First-principles data

1. Ag₂ZnSiS₂Se₂ [Fmm2, no. 42]: GGA-PBEsol (remark: without LO-TO splitting) top zone-centre optical mode 459 cm-1
2. alpha-tantalum hemicarbide [P3̄m1, no. 164]: DFT-LDA atomic volume 13 Å3/atom [observed: volume 13.77 Å³/atom (293 K, diffraction)]
3. Mg₂Hg₂Se₃S [Pm, no. 6]: r²SCAN maximum zone-centre vibrational frequency of the computational cell 334.0 cm-1, mixing energy relative to MgHgSe₂ and MgHgS₂ in the Pmn21 structure 14.43 meV/atom
4. Fr2Li3I2Br3 [C2/m]: PET-MAD-S 1.6+D3(BJ) (machine-learned potential) G_VRH 8.27 GPa, Hill-averaged Young's modulus 21.04 GPa, maximum zone-centre vibrational frequency of the computational cell 336.1 cm-1, Poisson's ratio (Voigt–Reuss–Hill average) 0.273, polycrystalline longitudinal sound velocity 2.385 km/s, polycrystalline transverse sound velocity 1.333 km/s
5. SrMgS₂O₈ [P3̄m1, no. 164]: LMBJ (remark: doubtful) average electron effective mass 1.11 m0
6. VGa [Cmcm, no. 63], +1.5% biaxial strain in the (001) plane: HSE (remark: without LO-TO splitting) top zone-centre optical mode 318 cm-1
7. antiperovskite Sc3InN [Pm-3m], -3.6% uniaxial strain along [110]: r²SCAN (remark: without LO-TO splitting) top zone-centre optical mode 517 cm-1
8. zinc-blende ZnSe [F-43m], +1% uniaxial strain along [110]: PET-OMat-S (machine-learned potential) strain energy E_s 0.532 meV/atom, σ (uniaxial, tension positive) 0.729 GPa
9. Ag2VPO6 [C2/m], at 2 GPa: r²SCAN longest P–X distance (X = first-shell neighbor) 1.543 angstrom, change in cell volume -2.608 %
10. VPd₃ [Pm3̄m, no. 221]: r²SCAN magnetization M 0.4 μ_B/atom
11. Ta4NiPd5 [Cmmm]: GGA-PBEsol softest optical mode frequency at q = 0 (negative if unstable) 78.95 cm-1
12. AuAlO2 [Pna21]: DFT-LDA calculated band gap E_g 1.1 eV
13. In₄GaAs₃Sb₂ [R3m, no. 160], +0.5% biaxial strain in the (11-20) plane: GGA-PBEsol (remark: without LO-TO splitting) top zone-centre optical mode 215 cm-1
14. MgLa₂SnO₆ [R3̄, no. 148]: DFT-LDA low-frequency dielectric constant 50 [observed: MgLa2SnO6 (P21/c): static permittivity 19.7 (powder, Hakki-Coleman microwave resonator)]
15. RhCu [P4/nmm, no. 129]: PET-OMAD-S (machine-learned potential) (remark: without LO-TO splitting) top zone-centre optical mode 252 cm-1
16. Cd4S3Se [Pmm2]: PET-MAD-S 1.6 (machine-learned potential) atomic volume 26 Å3/atom
17. Mg₂Cd₂STe₃ [Cm, no. 8]: WC calculated E_g^dir 1.310 eV
18. La₄CSeS₂ [P2/m, no. 10]: HSE calculated band gap E_g 0.0 eV
19. TaNbSi₃C₅ [P3m1, no. 156]: r²SCAN phonon resistivity ρ_ph perpendicular to c at T = 300 K 122.1 μΩ cm, c-axis resistivity due to electron-phonon scattering at 300 K 634.3 μΩ cm, e-ph coupling constant 1.511, electron mean free path at 300 K 1.870 nm
20. Sc2Co [I4/mcm]: GGA-PBEsol (remark: without LO-TO splitting) top zone-centre optical mode 253 cm-1
21. Rh₄SbAs₃Se₄ [R3, no. 146]: r2SCAN+SOC average electron effective mass 0.34 m0
22. LuRu2P2 [I4/mmm]: BLYP+U atomic volume 16 Å3/atom
23. YScAg [I4mm, no. 107]: GGA-PBEsol calculated band gap E_g 0.0 eV
24. Ca₃MgO₄ [Cmmm, no. 65], +0.8% uniaxial strain along [001]: GGA-PBEsol (remark: without LO-TO splitting) top zone-centre optical mode 519 cm-1